Computed values

As2Se3, sheet by HSE -> theoretical E_g^dir 2.252 eV
MnFe7 [Cmmm], -0.5% biaxial strain in the (010) plane by GGA-PBEsol -> V/N 10.7 Å^3/atom
In2PbP2 [Cmcm], +1.6% uniaxial strain along [100], other dimensions held by GGA-PBE (remark: doubtful: the k-mesh, or the interpolation on it, may be too coarse) -> density of states N(E) averaged over approximately E_F ± 0.2 eV 0.310 states/eV per atom
monoclinic hafnium dioxide, -0.5% equibiaxial strain in (010) by PET-OMAD-S (machine-learned potential) -> E_strain 0.475 meV/atom, mean biaxial stress (tension positive) -1.107 GPa
Dy₂Eu₃Rh₃ [P6₃/mcm, No. 193] by PBE+U -> V/N 25.6 Å^3/atom
WMoO₄ [P-6m2, No. 187], +1% equibiaxial strain in (0001) by PBE+D3(BJ) -> V/N 11.6 Å^3/atom
K2Bi2Mn2O7 [P-3m1] by PBE+U -> unit cell dimension a 6.120 Å, lattice parameter c 8.347 Å
Hf₃ZrO₈ [P-4m2, No. 115], +0.8% equibiaxial strain in (100) by BLYP -> electron band mass 1.01 m_e
Ta₂VC₃ [Immm, No. 71], +2.4% equibiaxial strain in (100) by rVV10 -> density of states N(E) averaged over approximately E_F ± 0.2 eV 0.456 states/eV per atom
ScZnInO₄ [R3m, No. 160], +0.75% equibiaxial strain in (11-20) by r²SCAN -> lattice parameter c 26.65 Å, mass per unit volume 5.362 g/cc, mean nearest-neighbour (NN) spacing 2.039 Å, minimum distance from Sc to its nearest neighbors 1.969 Å, longest Sc–neighbour distance in the first coordination sphere 2.148 Å, strain perpendicular to the (11-20) plane -0.741 %
HfNb₂Mo₃N₆ [P3m1, No. 156], uniaxial [1-100] strain of +1.5% by PET-MAD-S 1.6 (machine-learned potential) -> V/N 10.7 Å^3/atom
Be₁₂V [I4/mmm, No. 139], +0.5% equibiaxial strain in (001) by LDA -> magnetization M 0.00 μ_B/atom
cubic perovskite lanthanum aluminum oxide, +1.5% equibiaxial strain in (001) by GGA-PBE -> theoretical E_g^dir 3.436 eV [experiment: unstrained LaAlO3 (perovskite, R-3c): band gap = 5.6 eV]
LaNiAl2 [Cmmm] by vdW-DF-cx (remark: doubtful: it includes the strain energy of another functional's geometry) -> formation energy per atom -0.53 eV per atom
Ge₂SSe [Pmn2₁, No. 31], -0.8% equibiaxial strain in (010) by rev-vdW-DF2 -> hole conductivity effective mass (directional harmonic mean) 0.272 m_e, E_strain 1.017 meV/atom, mean biaxial stress (tension positive) -0.819 GPa
LuScSi₂O₇ [C2, No. 5], external pressure of 2 GPa by vdW-DF-cx -> V/N 11.8 Å^3/atom
Mo₄S₆SeTe [Pm, No. 6], external pressure of 2 GPa by GFN1-xTB (tight binding) (remark: doubtful: it relaxed to a cell whose proportions differ from the given one's by over 8%) -> electron band mass 0.89 m_e
WC-type tungsten mononitride by MS2 -> density of states N(E) averaged over approximately E_F ± 0.2 eV 0.489 states/eV per atom, Fermi velocity averaged over the Fermi surface 7.384 10⁵ m/s
wurtzite mercuric telluride, +0.75% equibiaxial strain in (11-20) by Stillinger-Weber (force field) -> V/N 33.9 Å^3/atom [experiment: unstrained HgTe (F-43m): volume = 33.85 Å³/atom (diffraction)]
SnCd₂Te₃ [I4/mmm, No. 139] by GGA-PBE -> mass per unit volume 6.769 g/cc, mean nearest-neighbour (NN) spacing 3.063 Å, unit cell dimension a 4.384 Å, lattice parameter c 18.54 Å, average distance from the Cd site to its 6 nearest neighbors 3.091 Å
YInAlGaO₆ [R3, No. 146], -0.5% equibiaxial strain in (0001) by r2SCAN+D3(BJ)-ATM -> hole conductivity effective mass (directional harmonic mean) 2.280 m_e
AuBiPF [P3m1] by PBE+D3(BJ) -> formation energy per atom -0.39 eV per atom
AgNO₃ (silver(I) nitrate) [R-3c, No. 167] by HSEsol -> theoretical band gap 3.31 eV
PbSb2O6 [P-31m], at 4.5 GPa by GGA-PBE -> static ε_r 14.2